Computed values

SrZnGa₂S₅ (Pca2₁)
functional: r2SCAN
formation energy: -1.24 eV per atom

Ti₂TcO₆ (P2/m)
functional: r2SCAN
formation energy: -2.76 eV per atom

FeNi₂Pt₂ (Cmmm), (110) face
functional: r2SCAN
work function: 4.70 eV

diamond-cubic germanium
functional: the RPA on two polymorphs
correction by the RPA to the energy above the start: 0.0 meV per atom
energy above the start by the RPA: 0.0 meV per atom

AsP (P2₁3)
functional: r2SCAN
calculated band gap: 1.31 eV
experimental value: AsP (alloy, Cmce): band gap = 0.23 eV (FTIR absorption)

Cr2MoO6 (Pbcn)
functional: HSE06
calculated least direct gap: 1.54 eV

TiNi6Si (P4/mmm)
functional: r2SCAN
bulk modulus: 226 GPa

Fe₁₄(BF₄)₃F₃₉ (R3)
functional: r2SCAN+U
volume: 12.8 Å³ per atom

Sb₂SiS₅ (P2₁/c)
functional: r2SCAN+rVV10
density: 3.51 g/cm³
energy above competing phases: 1 meV/atom
cohesive energy: 3.71 eV/atom

wadeite-type K₂TiSi₃O₉
functional: HSE06
calculated least direct gap: 5.20 eV
density: 2.95 g/cm³

Ga₄AlAs₅ (I4̄)
functional: HSE06
calculated band gap: 1.67 eV
experimental value: Al0.2Ga0.8As (alloy, F-43m): band gap = 1.7 eV (film, host layers of quantum well solar cell)

Lu₄Cu₄Mn₃FeSc₄O₂₀ (Cm)
functional: r2SCAN+U
calculated band gap: 1.35 eV